Simulation summary

formula	space group	case	method	remark	result	experimental value
VW3N4	P-6m2	-	WC	-	electronic DOS in a window of about ±0.2 eV centered on the Fermi energy 0.417 states/eV per atom	-
tetragonal SnCuNi	I4mm, No. 107	-	BLYP	-	electronic DOS in a window of about ±0.2 eV centered on the Fermi energy 0.424 states/eV per atom; average band velocity magnitude at E_F 7.149 10⁵ m/s	-
diamond cubic Sn	-	at 2 GPa	DFT (r2SCAN)	-	electronic DOS in a window of about ±0.2 eV centered on the Fermi energy 0.019 states/eV per atom	-
tetragonal MoGeSi	P4/nmm, No. 129	-	WC	-	electronic DOS in a window of about ±0.2 eV centered on the Fermi energy 0.131 states/eV per atom	-
tetragonal NiCoGe2	P4/mmm, No. 123	fixed CoNiSi2 cell	WC	-	electronic DOS in a window of about ±0.2 eV centered on the Fermi energy 0.584 states/eV per atom; average band velocity magnitude at E_F 4.319 10⁵ m/s	-
hexagonal TaVC2	P-6m2, No. 187	-	DFT (r2SCAN)	-	electronic DOS in a window of about ±0.2 eV centered on the Fermi energy 0.537 states/eV per atom; average band velocity magnitude at E_F 4.699 10⁵ m/s; direction-averaged Drude plasma frequency 5.432 eV; Drude ħω_p (ab-plane component) 4.625 eV; Drude plasma energy ħω_p along the c axis 6.763 eV; direction-averaged ρλ 8.644 10⁻¹⁶ Ω m²	-
face-centered cubic Ti	-	(111) plane strained biaxially by +1.6%, remaining dimensions unchanged	optB86b-vdW	-	electronic DOS in a window of about ±0.2 eV centered on the Fermi energy 1.749 states/eV per atom; average band velocity magnitude at E_F 3.365 10⁵ m/s; direction-averaged Drude plasma frequency 5.759 eV; Drude ħω_p (ab-plane component) 5.785 eV; Drude plasma energy ħω_p along the c axis 5.707 eV; direction-averaged ρλ 5.494 10⁻¹⁶ Ω m²	unstrained Ti (P63/mmc): plasma energy = 2.52 eV (Drude fit by eye to infrared optical constants)
MgCNi3	Pm-3m	at 3 GPa	DFT (LDA)	-	electronic DOS in a window of about ±0.2 eV centered on the Fermi energy 0.838 states/eV per atom	-
cubic CuY	Pm-3m, No. 221	-	DFT (PBEsol)	-	electronic DOS in a window of about ±0.2 eV centered on the Fermi energy 0.582 states/eV per atom; average band velocity magnitude at E_F 5.840 10⁵ m/s; VRH shear modulus G 37.83 GPa; isotropic Young's modulus in the Voigt–Reuss–Hill (VRH) scheme 97.61 GPa; elastic stiffness c11 123.3 GPa; elastic stiffness c12 54.69 GPa	C11 = 113.4 GPa (300 K, experiment quoted from Morris et al. 2004), C12 = 48.4 GPa (300 K, experiment quoted from Morris et al. 2004)
tetragonal InBAs2	P-4m2, No. 115	-	DFT (PBEsol)	doubtful	electronic DOS in a window of about ±0.2 eV centered on the Fermi energy 0.047 states/eV per atom	-
hcp Re	-	at 8 GPa	LDA (VWN)	-	electronic DOS in a window of about ±0.2 eV centered on the Fermi energy 0.835 states/eV per atom; average band velocity magnitude at E_F 5.734 10⁵ m/s	-
fcc Au	-	at 6 GPa	DFT (LDA)	-	electronic DOS in a window of about ±0.2 eV centered on the Fermi energy 0.275 states/eV per atom; average band velocity magnitude at E_F 13.55 10⁵ m/s	-
B11 AgZr	P4/nmm, No. 129	at 3 GPa	optB88-vdW	-	electronic DOS in a window of about ±0.2 eV centered on the Fermi energy 0.556 states/eV per atom; average band velocity magnitude at E_F 5.087 10⁵ m/s	-
rhombohedral NiAl	R-3m, No. 166	fixed AlCu cell	DFT (PBEsol)	-	electronic DOS in a window of about ±0.2 eV centered on the Fermi energy 0.474 states/eV per atom; average band velocity magnitude at E_F 5.568 10⁵ m/s; highest spin magnetic moment among all atomic sites 0.000 μB	-
cubic Ca3GeAs	Pm-3m, No. 221	-	PW91	-	electronic DOS in a window of about ±0.2 eV centered on the Fermi energy 0.929 states/eV per atom; VRH shear modulus G 19.31 GPa; isotropic Young's modulus in the Voigt–Reuss–Hill (VRH) scheme 48.51 GPa; elastic stiffness c11 80.14 GPa; elastic stiffness c12 9.69 GPa; elastic stiffness c44 12.60 GPa	-
full-Heusler SnNi2Lu	-	-	DFT (PBEsol)	-	electronic DOS in a window of about ±0.2 eV centered on the Fermi energy 0.646 states/eV per atom; average band velocity magnitude at E_F 3.985 10⁵ m/s; VRH shear modulus G 46.89 GPa; isotropic Young's modulus in the Voigt–Reuss–Hill (VRH) scheme 126.0 GPa; elastic stiffness c11 186.8 GPa; elastic stiffness c12 107.9 GPa	-
hexagonal SnNi3	P6_3/mmc, No. 194	-	DFT (r2SCAN)	doubtful	electronic DOS in a window of about ±0.2 eV centered on the Fermi energy 0.569 states/eV per atom	-
NaCl-type SnAs	-	at 3 GPa	DFT (PBEsol)	-	electronic DOS in a window of about ±0.2 eV centered on the Fermi energy 0.307 states/eV per atom; average band velocity magnitude at E_F 15.19 10⁵ m/s; direction-averaged Drude plasma frequency 9.136 eV; direction-averaged ρλ 9.021 10⁻¹⁶ Ω m²	-
hexagonal GaAuSc	P6_3mc, No. 186	-	DFT (PBEsol)	-	electronic DOS in a window of about ±0.2 eV centered on the Fermi energy 0.558 states/eV per atom; VRH shear modulus G 47.78 GPa; isotropic Young's modulus in the Voigt–Reuss–Hill (VRH) scheme 124.7 GPa; elastic stiffness c11 221.6 GPa; elastic stiffness c12 111.2 GPa; elastic stiffness c13 72.70 GPa	-
infinite-layer CuCaO2	-	at 20 GPa	DFT (PBEsol)	-	electronic DOS in a window of about ±0.2 eV centered on the Fermi energy 0.167 states/eV per atom; average band velocity magnitude at E_F 6.842 10⁵ m/s; direction-averaged Drude plasma frequency 4.654 eV; Drude ħω_p (ab-plane component) 5.668 eV; Drude plasma energy ħω_p along the c axis 0.852 eV; direction-averaged ρλ 16.48 10⁻¹⁶ Ω m²	-
tetragonal AuHf2	I4/mmm, No. 139	-	DFT (PBEsol)	-	electronic DOS in a window of about ±0.2 eV centered on the Fermi energy 0.367 states/eV per atom; average band velocity magnitude at E_F 4.966 10⁵ m/s; direction-averaged Drude plasma frequency 3.747 eV; Drude ħω_p (ab-plane component) 3.863 eV; Drude plasma energy ħω_p along the c axis 3.503 eV; direction-averaged ρλ 19.73 10⁻¹⁶ Ω m²	-
hexagonal Ru3Cu	P-6m2, No. 187	-	DFT (LDA)	-	electronic DOS in a window of about ±0.2 eV centered on the Fermi energy 0.694 states/eV per atom; average band velocity magnitude at E_F 5.314 10⁵ m/s	-
C15 Pt2Y	-	fixed LaPt2 cell	LDA+SOC	-	electronic DOS in a window of about ±0.2 eV centered on the Fermi energy 0.554 states/eV per atom	-
hexagonal Al2Hf	P6/mmm, No. 191	-	PW91	doubtful	electronic DOS in a window of about ±0.2 eV centered on the Fermi energy 0.477 states/eV per atom	-
CsCl-type AlRu	-	(001) plane strained biaxially by +2.4%, remaining dimensions unchanged	DFT (PBEsol)	-	electronic DOS in a window of about ±0.2 eV centered on the Fermi energy 0.840 states/eV per atom; average band velocity magnitude at E_F 5.298 10⁵ m/s; direction-averaged Drude plasma frequency 7.588 eV; Drude ħω_p (ab-plane component) 7.576 eV; Drude plasma energy ħω_p along the c axis 7.612 eV; direction-averaged ρλ 5.689 10⁻¹⁶ Ω m²	-
hexagonal ordered MoSb0.5P0.5	P-6m2, No. 187	-	DFT (PBEsol)	-	electronic DOS in a window of about ±0.2 eV centered on the Fermi energy 0.607 states/eV per atom; average band velocity magnitude at E_F 4.721 10⁵ m/s; VRH shear modulus G 104.4 GPa; isotropic Young's modulus in the Voigt–Reuss–Hill (VRH) scheme 265.2 GPa; elastic stiffness c11 271.5 GPa; elastic stiffness c12 112.0 GPa	-
Mo	Im-3m	+4.5% shear strain between [001] and [110]	WC	-	electronic DOS in a window of about ±0.2 eV centered on the Fermi energy 0.627 states/eV per atom; average band velocity magnitude at E_F 7.916 10⁵ m/s; direction-averaged Drude plasma frequency 8.735 eV; direction-averaged ρλ 5.944 10⁻¹⁶ Ω m²; shear stress σ_s 5.020 GPa	Mo (Im-3m): product of resistivity and mean free path = 7.7 10⁻¹⁶ Ω m² (film, 295 K, by Fuchs' model, Fuchs-Sondheimer fit of resistivity against thickness); unstrained Mo (Im-3m): plasma energy = 7.5 eV
δ-TiH2	Fm-3m, No. 225	at 2 GPa	DFT (PBE)	-	electronic DOS in a window of about ±0.2 eV centered on the Fermi energy 0.576 states/eV per atom; average band velocity magnitude at E_F 1.913 10⁵ m/s	-
tetragonal Al6WCu	P4/mmm, No. 123	fixed TiWAl6 cell	DFT (PBE)	-	electronic DOS in a window of about ±0.2 eV centered on the Fermi energy 0.548 states/eV per atom	-
alpha-MoB2	-	at 12 GPa	DFT (PBEsol)	-	electronic DOS in a window of about ±0.2 eV centered on the Fermi energy 0.463 states/eV per atom; average band velocity magnitude at E_F 6.841 10⁵ m/s; direction-averaged Drude plasma frequency 8.637 eV; Drude ħω_p (ab-plane component) 8.239 eV; Drude plasma energy ħω_p along the c axis 9.383 eV; direction-averaged ρλ 5.004 10⁻¹⁶ Ω m²	-
tetragonal Rh2LaSi2	I4/mmm, No. 139	-	DFT (PBEsol)	-	electronic DOS in a window of about ±0.2 eV centered on the Fermi energy 0.522 states/eV per atom; direction-averaged Drude plasma frequency 4.002 eV; Drude ħω_p (ab-plane component) 3.439 eV; Drude plasma energy ħω_p along the c axis 4.939 eV; direction-averaged ρλ 14.41 10⁻¹⁶ Ω m²; ρλ perpendicular to the c-axis 17.13 10⁻¹⁶ Ω m²	-
tetragonal TiSi2	I4/mmm, No. 139	-	LAK	-	electronic DOS in a window of about ±0.2 eV centered on the Fermi energy 0.635 states/eV per atom; average band velocity magnitude at E_F 5.260 10⁵ m/s; structural energy difference relative to the Fddd form 206.0 meV per atom	-